DFT results

| Compound | Symmetry | Case | Functional | Remark | Result | experiment |
|---|---|---|---|---|---|---|
| (100) CaIrB surface | C2/m | 7.0 Å film | PBEsol | - | work function Φ 4.20 eV | - |
| scandium sesquitelluride (Sc2Te3) | R-3c | (10-11) surface, 8.9 Å film | PBEsol | - | E_vac − E_VBM 5.38 eV | - |
| Sr2Ag5Al3 | C222 | - | PBEsol | - | density of states N(E) averaged over approximately E_F ± 0.4 eV 0.359 states/eV per atom | - |
| (11-20) Mg4Pt2InAl surface | P-6m2 | 4.5 Å film | SevenNet-0 (machine-learned potential) | - | surface energy 0.80 J/m² | - |
| ordered ReSe0.5Te1.5 | P-1 | - | rVV10 | - | atomic volume 25.6 Å³/atom | - |
| Mg2PN3 | Cmc21 | Bi substituting for P, 1 in 8 | HSE06 | - | computed largest eigenvalue gap in the neighborhood of the Fermi level 3.405 eV; computed energy of the lowest unoccupied state relative to the highest occupied state 3.405 eV | undoped Mg2PN3 (Cmc21): band gap = 5.0 eV (powder, diffuse reflectance) |
| Pt2PdB | Cmcm | - | r2SCAN | - | atomic volume 13.4 Å³/atom | - |
| Rb2PdSSe | Imm2 | - | r²SCAN+rVV10 | doubtful | directional harmonic mean hole mass ⟨1/m_h*⟩⁻¹ 1.567 m_e | - |
| In3GaTe2Se2 | - | sheet | r2SCAN | - | E_mix (reference: In3GaSe4 and In3GaTe4 sheets of the same type) 16.39 meV/atom | - |
| HgZnO2 | R-3m | (10-10) surface, 4.6 Å film | PBEsol | - | computed band gap E_g 0.00 eV | - |
| (10-10) La6IrCo surface | R-3 | 7.8 Å film | vdW-DF-C09 | - | work function Φ 1.75 eV | - |
| (110) RbKMnF6 surface | F-43m | 11.8 Å film | r²SCAN+rVV10 | - | net magnetization 0.33 μ_B/atom | - |
| (10-10) NaAcPo2 surface | R-3m | 8.3 Å film | HSE06 | - | electron affinity χ 2.99 eV | - |
| Ti3TaC2N2 | R-3m | neutral H interstitial, 32-atom cell | mBEEF | - | density of states N(E) averaged over approximately E_F ± 0.4 eV 0.346 states/eV per atom | - |
| (110) V5CoPt4 surface | P4/mmm | 3.8 Å film | PBEsol | - | work function Φ 4.70 eV | - |
| (11-20) NiAu2Sb6 surface | P-31m | 13.6 Å film | PBEsol | - | density of states N(E) averaged over approximately E_F ± 0.2 eV 0.467 states/eV per atom | - |